MACE-MPA-0 (machine-learned potential) gives Pd4Se5S3 (R3) a volume of 19.4 Å³/atom.
r2SCANh gives Mg$_{6}$Ca$_{3}$SbP$_{2}$As$_{3}$ (P31m) a volume of 23.5 Å³/atom.
PET-OMat-S (machine-learned potential) gives AlYN$_{2}$ (Pna2$_{1}$) a volume of 13.9 Å³/atom.
r2SCAN meta-GGA predicts that Zn$_{2}$MoTiZr$_{2}$ (Cmmm) has a volume of 17.5 Å³/atom.
In experiments on ScVO4 (I41/amd), the volume is 11.79 Å³/atom (296 K, diffraction). PET-MAD-S 1.6 (machine-learned potential) predicts that scheelite-type ScVO4 (I41/a) has a volume of 10.5 Å³/atom.
r2SCAN meta-GGA predicts that LaMg$_{5}$Sr$_{4}$ (P4/mmm) has a volume of 35.7 Å³/atom.
GGA-PBEsol gives Hf2Zr2GaSi (C2) a volume of 19.0 Å³/atom.
GAM predicts that In$_{4}$NPAs$_{2}$ (Pmm2) has a volume of 25.7 Å³/atom.
PET-OMAD-S (machine-learned potential) predicts that IrRu (P$\bar{3}$m1) has a volume of 13.7 Å³/atom.
GGA-PBEsol gives YBiV2O8 (I-4m2) a volume of 13.7 Å³/atom.
r2SCAN+SOC gives W2RuPt (I4/mmm) a volume of 14.9 Å³/atom.
DFT-LDA predicts that PtNiTi$_{2}$Ge$_{2}$ (P$\bar{4}$m2) has a volume of 15.7 Å³/atom.
GGA-PBEsol gives AgScSrTe$_{3}$ (P2$_{1}$/m) a volume of 28.3 Å³/atom.
MACE-MPA-0 (machine-learned potential) gives ordered BeZn$_{0.5}$Cd$_{0.5}$S$_{0.5}$Te$_{1.5}$ (C2) a volume of 25.3 Å³/atom.
r2SCAN meta-GGA predicts that Hf3Zr3FeSn2 (P-62m) has a volume of 21.0 Å³/atom.
GGA-PBEsol gives ordered Mg$_{0.75}$Zn$_{0.25}$InAsSe (R3m) a volume of 26.9 Å³/atom.
MACE-MPA-0 (machine-learned potential) gives Ba3SiO (I4/mcm) a volume of 31.3 Å³/atom.
GGA-PBEsol gives RaI$_{4}$ (P$\bar{1}$) a volume of 42.5 Å³/atom.
MACE-MPA-0 (machine-learned potential) predicts that In4TaNb3O16 (C2) has a volume of 12.6 Å³/atom.
r2SCAN meta-GGA gives ordered Ba$_{0.75}$Ca$_{0.25}$O (Pm$\bar{3}$m) a volume of 19.8 Å³/atom.
WC predicts that Ga$_{2}$Cs$_{2}$As$_{2}$O (C2/m) has a volume of 25.9 Å³/atom.
r2SCAN meta-GGA predicts that Al$_{5}$Ni$_{2}$RhCo$_{2}$ (Amm2) has a volume of 11.9 Å³/atom.
r2SCAN meta-GGA gives HgZn4S2Se3 (Cm) a volume of 22.7 Å³/atom.
GGA-PBEsol predicts that ZnMgAlSbO$_{6}$ (R3) has a volume of 10.1 Å³/atom.